DFT results

RPBE run on orthorhombic SrPbO3 finished: lattice constant a = 6.162 Å, unit-cell edge length b = 8.565 Å, c = 6.012 Å [measured: a = 5.964, b = 8.32, c = 5.86 Å (diffraction, on the paper's own axes)]
B3LYP run on tetragonal HfAu (space group P4/nmm, #129) finished: lattice constant a = 3.532 Å, c = 6.467 Å [measured: a = 3.46 Å (TiCu type (B11))]